Computed values

| crystal | symmetry | system | functional | remark | result | experiment |
|---|---|---|---|---|---|---|
| AsTe3Y4 | Cmmm | - | HSEsol | - | D(E) averaged from about 0.4 eV below to about 0.4 eV above EF 0.363 states/eV per atom | - |
| IrMn3Si | P213 | - | hybrid DFT (HSE06) | - | D(E) averaged from about 0.4 eV below to about 0.4 eV above EF 0.320 states/eV per atom; spin polarisation of the electronic states near the Fermi level -16.46 %; maximum local spin moment 3.884 μB | ordered moment 2.97 μB (for Mn, by neutron diffraction, on a powder) |
| InNi3 | Pm-3m | Al_In center, 1 out of 8 | hybrid DFT (HSE06) | - | D(E) averaged from about 0.4 eV below to about 0.4 eV above EF 0.322 states/eV per atom; spin polarisation of the electronic states near the Fermi level -16.99 %; net spin magnetisation per cell 11.26 μB; maximum local spin moment 0.602 μB | - |
| Mg6Rh2Pd | P-3m1 | Sn substituting for Mg (next to 3 Mg, 1 Pd and 3 Rh), 1 in 24 | optB88-vdW | - | D(E) averaged from about 0.4 eV below to about 0.4 eV above EF 0.362 states/eV per atom | - |
| Ga8Mg2Ni | Cmmm | Al_Ga center (site 2 of 3), 1 out of 24 | r²SCAN+SOC | - | D(E) averaged from about 0.4 eV below to about 0.4 eV above EF 0.333 states/eV per atom | - |
| MoCuAl2 | P4/mmm | In substituting for Al, 25% In | PBEsol+SOC | - | D(E) averaged from about 0.4 eV below to about 0.4 eV above EF 0.567 states/eV per atom; net spin magnetisation per cell 0.001 μB; maximum local spin moment 0.000 μB | - |
| Cu2GaLa2 | C2/m | Ag_Cu center, 1 out of 14 | DFT (r2SCAN) | doubtful: the cells may differ in a second way, such as a distortion that only some of them made, so their differences needn't come from the stated change | D(E) averaged from about 0.4 eV below to about 0.4 eV above EF 0.770 states/eV per atom | - |
| Fe2NiB | Pnma | - | DFT (PBEsol) | - | D(E) averaged from about 0.4 eV below to about 0.4 eV above EF 0.818 states/eV per atom; spin polarisation of the electronic states near the Fermi level -21.12 %; maximum local spin moment 1.873 μB | - |
| Ag2PtY | I4/mmm | In_Ag center, 1 out of 18 | BEEF-vdW | - | D(E) averaged from about 0.4 eV below to about 0.4 eV above EF 0.317 states/eV per atom | - |
| B2 PdAl | Pm-3m | - | r²SCAN+rVV10 | doubtful | D(E) averaged from about 0.4 eV below to about 0.4 eV above EF 0.323 states/eV per atom | - |
| Nb2ScSi2 | P4/mbm | - | r²SCAN+D3(BJ)+SOC | - | D(E) averaged from about 0.4 eV below to about 0.4 eV above EF 0.450 states/eV per atom | - |
| SnPt7Al4 | Cm | far pair | r²SCAN+SOC | - | D(E) averaged from about 0.4 eV below to about 0.4 eV above EF 0.335 states/eV per atom | - |
| N8Sc3Ti5 | R-3m | - | hybrid DFT (HSE06) | - | D(E) averaged from about 0.4 eV below to about 0.4 eV above EF 0.280 states/eV per atom | - |
| AgAl3Zr12 | P4/mmm | Al_Zr^{0} center (site 5 of 5), 32-atom simulation cell | DFT (r2SCAN) | - | D(E) averaged from about 0.4 eV below to about 0.4 eV above EF 0.912 states/eV per atom | - |
| Fe3Mn13 | Amm2 | - | r²SCAN+rVV10 | - | D(E) averaged from about 0.4 eV below to about 0.4 eV above EF 0.716 states/eV per atom; spin polarisation of the electronic states near the Fermi level -57.06 %; maximum local spin moment 3.823 μB | - |
| TiZn6 | R-3m | Ti_Zn^{0} center (next to 3 Ti and 8 Zn), 28-atom simulation cell | MS0 | - | D(E) averaged from about 0.4 eV below to about 0.4 eV above EF 0.461 states/eV per atom | - |
| Ge2S3Sb | P-1 | Te_Sb center, 1 out of 6 | mBEEF | - | D(E) averaged from about 0.4 eV below to about 0.4 eV above EF 0.174 states/eV per atom | - |
| τ-Al3B6Co20 | - | Se_B center, 1 out of 6 | r²SCAN+rVV10 | - | D(E) averaged from about 0.4 eV below to about 0.4 eV above EF 0.821 states/eV per atom; spin polarisation of the electronic states near the Fermi level -53.60 %; maximum local spin moment 1.635 μB | - |
| Mo2NbTe8W | Pm | Se_Te center (site 7 of 8), 1 out of 32 | HSE06+D3(BJ) | - | D(E) averaged from about 0.4 eV below to about 0.4 eV above EF 0.245 states/eV per atom | - |
| Rh2O3(II)-type ferric oxide | - | Zn_Fe center, 1 out of 16 | DFT (PBEsol) | - | D(E) averaged from about 0.4 eV below to about 0.4 eV above EF 0.750 states/eV per atom; spin polarisation of the electronic states near the Fermi level -82.91 %; net spin magnetisation per cell 16 μB; maximum local spin moment 1.071 μB | - |
| Au5CaGa | I-4m2 | - | revTPSS | - | D(E) averaged from about 0.4 eV below to about 0.4 eV above EF 0.352 states/eV per atom | - |
| ruthenium dinitride (RuN2) | Pnnm | Br_N center, 1 out of 16 | HSE12s | doubtful: the cell isn't fully relaxed | D(E) averaged from about 0.4 eV below to about 0.4 eV above EF 0.116 states/eV per atom | - |
| Co3Ni4W | I4/mmm | H_i^{0} center, 32-atom simulation cell | optPBE-vdW | - | D(E) averaged from about 0.4 eV below to about 0.4 eV above EF 1.103 states/eV per atom; spin polarisation of the electronic states near the Fermi level -34.56 %; net spin magnetisation per cell 17.07 μB; maximum local spin moment 1.692 μB | - |
| Zr2Zn3In3 | Pmmm | Hf substituting for Zr, 1 in 8 | DFT (LDA) | - | D(E) averaged from about 0.4 eV below to about 0.4 eV above EF 0.291 states/eV per atom | - |
| A15 AlV3 | - | - | DFT (r2SCAN) | - | D(E) averaged from about 0.4 eV below to about 0.4 eV above EF 1.204 states/eV per atom; spin polarisation of the electronic states near the Fermi level -14.04 %; maximum local spin moment 0.461 μB | - |
| Ta3Ti | P4/mmm | - | DFT (PBEsol) | - | D(E) averaged from about 0.4 eV below to about 0.4 eV above EF 1.484 states/eV per atom | - |
| Al6CuNi3 | P3m1 | - | hybrid DFT (HSE06) | - | D(E) averaged from about 0.4 eV below to about 0.4 eV above EF 0.179 states/eV per atom; Hill shear modulus 92.51 GPa; VRH Young's modulus 225.6 GPa; elastic stiffness coefficient c11 247.9 GPa; elastic stiffness coefficient c12 77.25 GPa; elastic stiffness coefficient c13 69.30 GPa | - |
| IrMg3Y4 | P4/mmm | Lu_Y center (14-fold site), 1 out of 16 | DFT (PBEsol) | - | D(E) averaged from about 0.4 eV below to about 0.4 eV above EF 0.823 states/eV per atom | - |
| InIrO8Sc2 | Cmmm | Li_i^{0} center, 24-atom simulation cell | HSEsol | - | D(E) averaged from about 0.4 eV below to about 0.4 eV above EF 0.187 states/eV per atom | - |
| Pd9NiIn2 | P4/mmm | - | TM | - | D(E) averaged from about 0.4 eV below to about 0.4 eV above EF 0.969 states/eV per atom | - |
| Hf2N4ScZr | P2/m | S_N center (next to 3 Hf, 1 Sc and 2 Zr), 1 out of 16 | DFT (LDA) | - | D(E) averaged from about 0.4 eV below to about 0.4 eV above EF 0.290 states/eV per atom | - |
| CuGa3La2Zn4 | C222 | Li_Zn center (site 3 of 3), 1 out of 12 | AM05 | - | D(E) averaged from about 0.4 eV below to about 0.4 eV above EF 0.462 states/eV per atom | - |